[r²SCAN] Sc2InN [P63/mmc]: electrical resistivity along the a axis at room temperature = 16 micro-ohm cm, electrical resistivity along the c axis at room temperature = 79 micro-ohm cm
[r²SCAN] D019 trititanium aluminide: electrical resistivity along the a axis at room temperature = 87 micro-ohm cm, electrical resistivity along the c axis at room temperature = 28 micro-ohm cm [lab value: resistivity 118 μΩ cm (295 K)]
[r²SCAN] SrPdCd₂ [Cmcm, #63]: electrical resistivity along the a axis at room temperature = 22 micro-ohm cm, b-axis resistivity at room temperature = 35 micro-ohm cm, electrical resistivity along the c axis at room temperature = 16 micro-ohm cm
[r²SCAN] ErPtSn [P6̄2m, #189]: electrical resistivity along the a axis at room temperature = 44 micro-ohm cm, electrical resistivity along the c axis at room temperature = 18 micro-ohm cm